Q: What does LDA give for rhombohedral ScSbSe2Te (R3m, #160)?
A: The atomic volume is 26 Å³ per atom.

Q: What does PET-OMAD-S (machine-learned potential) give for trigonal GeCSi2O8 (P3, #143) (at p = 10 GPa)?
A: The atomic volume is 12 Å³ per atom.

Task: estimate the PET-MAD-S 1.6 (machine-learned potential) result for monoclinic Al3B3N5Sb (Cm, #8) (remark: without LO-TO splitting).
Answer: highest Γ-point phonon frequency 1236 cm⁻¹

Q: What does PBEsol give for tetragonal CSi7 (P-4m2, #115)?
A: The atomic volume is 17 Å³ per atom.

Q: What does PBEsol+SOC give for body-centered cubic strontium (ε_biax = +1.6% in the (001) plane, all other strains zero)?
A: The average DOS within approximately ±0.2 eV of the Fermi level is 1.212 states/eV per atom.

Q: What does PBE+D3 give for trigonal ordered Cd0.25Zn0.75O (P3m1, #156)?
A: The C33 is 197.3 GPa, the C44 is 24.97 GPa, the isotropic Poisson ratio (VRH) is 0.381, the polycrystalline longitudinal sound velocity is 5.125 km/s, the isotropic aggregate VS is 2.246 km/s and the Debye temperature from elastic constants is 319.1 K.

Task: estimate the PBE+D3(BJ) result for monoclinic In2GaSe3 (C2/m, #12) (under biaxial strain of -4.5% in the (001) plane).
Answer: atomic volume 25 Å³ per atom

Task: estimate the WC result for cubic Ba2TiSnO6 (Fm-3m, #225) (at p = 8 GPa).
Answer: calculated Eg 3.2 eV

Q: What does PBE give for rhombohedral lithium hexafluoroarsenate(V) (R-3, #148) (remark: doubtful: it includes the strain energy of another functional's geometry)?
A: The formation energy per atom is -2.3 eV/atom.

Task: estimate the MACE-MPA-0 (machine-learned potential) result for L12 La3In (under biaxial strain of +1% in the (110) plane).
Answer: lowest ω_opt(Γ) (< 0 if imaginary) 38.67 cm⁻¹

Q: What does PBEsol give for tetragonal NiCuAl (I-4m2, #119)?
A: The average DOS within approximately ±0.2 eV of the Fermi level is 0.556 states/eV per atom and the Fermi velocity averaged over the Fermi surface is 6.915 10⁵ m/s.

Task: estimate the LDA result for orthorhombic MgScGaO4 (Imma, #74) (remark: doubtful: it includes the strain energy of another functional's geometry).
Answer: formation energy per atom -3.0 eV/atom

Q: What does HSE06@PBE give for NaAuO2 (Cmcm)?
A: The calculated Eg is 3.0 eV.

Q: What does GW (G0W0@PBE) give for cubic hafnium dioxide?
A: The calculated Eg is 5.4 eV.
In experiments on HfO2 (phase not stated), the band gap is 6.0 eV.

Task: estimate the r2SCAN result for tetragonal HfZr2NbO8 (P-4m2, #115) (remark: doubtful).
Answer: average DOS within approximately ±0.4 eV of the Fermi level 0.250 states/eV per atom

Q: What does PBEsol give for Ga3AlIn2N6 (P31m)?
A: The calculated Eg is 1.2 eV.

Task: estimate the LDA result for a sheet of WSSe.
Answer: calculated Eg 1.8 eV

Task: estimate the PBEsol result for MnP-type zirconium monotelluride.
Answer: average DOS within approximately ±0.2 eV of the Fermi level 0.393 states/eV per atom

Q: What does GFN1-xTB (tight binding) give for monoclinic Mo3ReS6Se2 (Cm, #8) (ε_biax = -2.25% in the (100) plane, all other strains zero)?
A: The average DOS within approximately ±0.4 eV of the Fermi level is 0.245 states/eV per atom.

Task: estimate the LAK result for tetragonal KCuMoN2 (P-4m2, #115) (remark: doubtful).
Answer: average DOS within approximately ±0.2 eV of the Fermi level 0.509 states/eV per atom

Task: estimate the SevenNet-l3i5 (machine-learned potential) result for Mg3ZnF8 (Cmmm).
Answer: lowest ω_opt(Γ) (< 0 if imaginary) 85.02 cm⁻¹

Task: estimate the PBEsol result for NbCoPb (F-43m) (+4.5% biaxial strain in the (110) plane) (remark: without LO-TO splitting).
Answer: highest Γ-point phonon frequency 232 cm⁻¹

Task: estimate the HSE06@PBE result for Mg3CdTe4 (P-43m) (+2.25% shear strain between [001] and [110]).
Answer: calculated Eg 2.4 eV
As measured, Mg3CdTe4 (alloy, F-43m) has a band gap of 2.8 eV (film).

Task: estimate the MACE-MPA-0+D3(BJ) (machine-learned potential) result for trigonal ordered Sn0.2Si0.8C (P3m1, #156) (under biaxial strain of +0.5% in the (11-20) plane) (remark: without LO-TO splitting).
Answer: highest Γ-point phonon frequency 836 cm⁻¹